DFT results

[GGA-PBEsol] YAuGa in P6₃mc, #186, using the YAuSi cell parameters (remark: without LO-TO splitting): ω_max(Γ) = 229 cm⁻¹
[r²SCAN] NbPt in Amm2, #38: formation energy from the elements = -0.54 eV atom⁻¹
[LDA] Zn₂Pb₂SeS₃ in Pm, #6: computed minimum vertical band gap = 1.729 eV
[HSE] SnGe in P-3m1: volume per atom = 29.0 Å³ per atom
[r2SCAN+rVV10] LaCu₂Ag₃ in P6/mmm, #191: computed energy band gap = 0.00 eV
[r2SCAN+SOC] Zr2MoAu in P4/mmm: computed energy band gap = 0.00 eV
[HSE] NiPd₃In₂ in P3̄m1, #164: wavenumber of the lowest-lying optical phonon at the Brillouin zone centre (negative if imaginary) = 64.60 cm⁻¹
[r²SCAN] AsNO in P3₂, #145: crystallographic density D_x = 4.410 g/cm³, mean distance to the closest neighbouring atom = 1.738 Å, unit-cell parameter a = 4.920 Å, cell length c = 5.653 Å, mean distance between the arsenic site and the 4 closest atoms = 1.747 Å
[mBEEF] rhombohedral La₂MnNiO₆ in R3̄, #148: volume per atom = 11.6 Å³ per atom
[r²SCAN] Sn₅SSe₂Te₂ in I4mm, #107 (remark: doubtful: the gap is so narrow that the bands may be inverted): harmonic average of the effective mass of holes over crystal directions = 0.116 mₑ
[EAM (force field)] Pt2AgAu in P2/m, -1% biaxial strain in the (001) plane (remark: without LO-TO splitting): ω_max(Γ) = 201 cm⁻¹
[rVV10] OsHBr₆ in C2/m, #12, pressure: 8 GPa: largest normal-mode wavenumber at the simulation cell's Brillouin-zone center = 1025 cm⁻¹, maximum site-projected spin moment = 0.993 Bohr magnetons
[AM05] MnCu₂Al Heusler alloy in Fm3̄m, #225: computed energy band gap = 0.00 eV; vs expt.: band gap = 0 eV (Heusler, metallic, no gap)
[GGA-PBEsol] Pt3Mg in Pm-3m: wavenumber of the lowest-lying optical phonon at the Brillouin zone centre (negative if imaginary) = 121.7 cm⁻¹, λ = 0.453, 300 K electron mean free path = 7.190 nm
[r²SCAN] CsHTe in P2₁/m, #11: static ε_r = 5.6
[HISS] AgCuIn₂Se₄ in I4̄, #82: volume per atom = 26.1 Å³ per atom
[MACE-MPA-0 (machine-learned potential)] CaZnOS in P6₃mc, #186, uniaxial strain ∥ [112̄0]: +1.5%, transverse dimensions constant: energy relative to the unstrained structure = 1.497 meV atom⁻¹, uniaxial stress (tension positive) = 1.773 GPa
[r²SCAN] Cd₄SSe₂Te in P4̄m2, #115: CBM effective mass = 0.10 mₑ
[r²SCAN] RbLiZrF6 in P312: volume per atom = 17.2 Å³ per atom
[SevenNet-l3i5+D3(BJ) (machine-learned potential)] Ba2PbF6 in Immm, +1.6% biaxial strain in the (010) plane: energy relative to the unstrained structure = 2.983 meV atom⁻¹, average of the two in-plane principal stresses (tension taken as positive) = 1.532 GPa
[GGA-PBEsol] La₂Mn₂O₃Se₂ in I4/mmm, #139: maximum site-projected spin moment = 3.775 Bohr magnetons; vs expt.: ordered moment = 4.5 μB (tetragonal layered, for Mn, neutron powder diffraction)
[GW (G0W0@HSE06)] AgPO3 in C2/m, on the lattice of AgAsO3: computed energy band gap = 2.83 eV
[r²SCAN] AgAlSeTe in Cc, #9: static ε_r = 9.1
[GGA-PBEsol] K₂HfI₆ in R3̄, #148: harmonic average of the effective mass of holes over crystal directions = 0.556 mₑ